Calculated properties

Hf₄BN₂ (Imma, No. 74) was studied in r²SCAN, where its volume equals 14.0 Å^3/atom.
Within OFR2, VFeSb (P63/mmc) is found to have a volume of 14.4 Å^3/atom.
AgZn₃GaS₅ (P1, No. 1) was studied in r2SCAN+rVV10, where its volume equals 20.1 Å^3/atom.
Within r²SCAN, YMnSi (P4/nmm, No. 129) is found to have a volume of 19.3 Å^3/atom.
LiCuGe (P-6m2, No. 187) was studied in r²SCAN, where its volume equals 14.2 Å^3/atom.
Within r²SCAN, Mg₂BN₂Cl (C2/c, No. 15) is found to have a volume of 14.9 Å^3/atom. When Mg2BN2Cl (Pbca) is measured, the volume is 14.26 Å³/atom (diffraction).
CaGeTe₂ (P4/mmm, No. 123) was studied in r2SCAN+rVV10, where its volume equals 29.4 Å^3/atom.
Within r2SCAN+U, Fe₂P₂O₇ (P2₁/c, No. 14) is found to have a volume of 11.1 Å^3/atom. Experimentally, it has a volume of 10.37 Å³/atom (296 K, diffraction).
Ti₂Ni₃Be (P6₃/mmc, No. 194) was studied in r²SCAN, where its volume equals 11.8 Å^3/atom.
Within r²SCAN, TlAsO₂ (Pbcm, No. 57) is found to have a volume of 18.9 Å^3/atom.
Within r²SCAN, CdAlSbTe (R3m, No. 160) is found to have a volume of 33.1 Å^3/atom.
Within r²SCAN, TiCoSi (P-62m, No. 189) is found to have a volume of 12.8 Å^3/atom.
Within r²SCAN, CaAuP (P6₃/mmc, No. 194) is found to have a volume of 20.8 Å^3/atom. Measurements on CaAuP (P63/mmc) find a volume of 20.47 Å³/atom (diffraction).
Within r²SCAN, Ra₂HCl₂F (P4/nmm, No. 129) is found to have a volume of 25.5 Å^3/atom.
Within r²SCAN, calcite-type VBO₃ is found to have a volume of 8.9 Å^3/atom. As measured, it has a volume of 8.64 Å³/atom (diffraction).
Within r2SCAN+rVV10, ScAsS (P4/nmm, No. 129) is found to have a volume of 18.0 Å^3/atom.